HSE06 predicts that MgCuSSe in R3m has a calculated bandgap energy of 0.0 eV.
PBEsol gives monoclinic ordered Ge0.5Sn0.5O2 in C2, no. 5 a calculated density of 3.701 g/cm^3, an average nearest-neighbor distance ⟨dNN⟩ of 1.793 Å, a lattice parameter a of 5.401 Å, a unit-cell parameter b of 9.397 Å, a c-axis lattice parameter of 9.051 Å and a cell angle beta (conventional cell) of 93.95 degrees.
MACE-MPA-0 (machine-learned potential) predicts that tetragonal TiMn2In in P4/mmm, no. 123 has an E_form of 0.0 eV atom⁻¹.
r²SCAN+D4 gives C3F6 in P-1 a calculated lowest direct bandgap of 5.503 eV.
r2SCAN gives monoclinic FePtBi6 in C2/m, no. 12 an avg. 1NN shell distance (Bi site) of 2.895 Å.
HSE06 gives monoclinic YP5 (yttrium pentaphosphide) in P2_1/m, no. 11 (+3% axial strain in the [100] direction) a calculated lowest direct bandgap of 1.350 eV, a total energy per atom referenced to zero strain of 5.503 meV per atom and a uniaxial stress (+ tensile, − compressive) of 2.879 GPa.
LDA predicts that tetragonal RbMgAs in P4/nmm, no. 129 (in the RbMgSb lattice) has a conduction-band effective mass of 0.10 m_e.
PBEsol gives orthorhombic Sc2S2Se in Immm, no. 71 (+4.5% [001]/[100] shear strain) a calculated bandgap energy of 1.0 eV.
HSE06 predicts that monoclinic LiP3O8 in C2/m, no. 12 (remark: doubtful: it relaxed to a cell whose proportions differ from the given one's by over 8%) has a V/N of 12 Å3/atom.
r2SCAN gives monoclinic K2AlGaS4 in C2, no. 5 (remark: doubtful) a directionally averaged hole effective mass (harmonic mean) of 2.664 m_e.
r²SCAN+SOC gives rhombohedral Pd3Ni3Ag2AuSn6 in R3, no. 146 a calculated bandgap energy of 0.0 eV.
PBEsol predicts that monoclinic IrRuNiSi3 in Pm, no. 6 has an E_form of -0.6 eV atom⁻¹.
HSE06 gives rhombohedral WTe2F in R-3m, no. 166 a calculated bandgap energy of 0.0 eV.
HSE06 gives trigonal MgCu7S5Se3 in P3m1, no. 156 (+0.5% equibiaxial strain in (0001)) an electronic density of states near the Fermi level (within about 0.4 eV) of 0.610 states/eV per atom.
r²SCAN+rVV10 predicts that monoclinic SrGe2I6 in C2/m, no. 12 has a V/N of 39 Å3/atom.
PBEsol+DMFT gives tetragonal Ta7Mo in P4/mmm, no. 123 a largest screened d-shell local moment in the paramagnetic phase of 0.047 Bohr magnetons, a largest instantaneous d-shell moment m_inst of 1.742 Bohr magnetons and a QP mass enhancement of 1.012.
RPA@r²SCAN gives hexagonal MgNi2Al in P6_3/mmc, no. 194 an E_form of -0.3 eV atom⁻¹.
PET-MAD-S 1.6 (machine-learned potential) predicts that triclinic Au5ScS4 in P-1, no. 2 (remark: without LO-TO splitting) has a maximum zone-center phonon frequency (no LO-TO splitting) of 362 cm⁻¹.
PBEsol gives NiAs-type beryllium telluride an electronic density of states near the Fermi level (within about 0.2 eV) of 0.162 states/eV per atom and a mean Fermi speed of 5.847 10⁵ m/s.
PBEsol predicts that nickeline (nickel monoarsenide) (+2.25% equibiaxial strain in (0001)) has an electronic density of states near the Fermi level (within about 0.2 eV) of 0.627 states/eV per atom, a mean Fermi speed of 5.158 10⁵ m/s, a total energy per atom referenced to zero strain of 10.01 meV per atom and an average in-plane normal stress (+ tensile, − compressive) of 5.086 GPa.
r2SCAN gives tetragonal ordered CdS0.8Se0.2 in I4/m, no. 87 (+2% uniaxial deformation along [001], cell otherwise fixed) an average nearest-neighbor distance ⟨dNN⟩ of 2.705 Å, a shortest S–X distance (X in the first shell) of 2.685 Å and a distance from sulfur to the furthest atom in its first coordination sphere of 2.812 Å.
HSE06 gives tetragonal LiSr2AuO4 in P4/mmm, no. 123 (+2% equibiaxial strain in (001)) a lattice parameter a of 5.823 Å, a c-axis lattice parameter of 3.401 Å, a calculated density of 6.381 g/cm^3, an average nearest-neighbor distance ⟨dNN⟩ of 2.192 Å, a shortest Li–X distance (X in the first shell) of 2.097 Å and a distance from lithium to the furthest atom in its first coordination sphere of 2.097 Å.
When unstrained As2Te3 (monoclinic, C2/m) is measured, the band gap is 1.0 eV (0 K). r²SCAN+D3(BJ) predicts that monoclinic diarsenic tritelluride (+3% [001]/[010] shear strain) has a calculated lowest direct bandgap of 0.601 eV.
When unstrained TaS2 (Fmm2) is measured, the volume is 35.06 Å³/atom (diffraction). rev-vdW-DF2 predicts that rhombohedral TaS2 (tantalum disulphide) in R-3m, no. 166 (-2% axial strain in the [11-20] direction) has a V/N of 19 Å3/atom.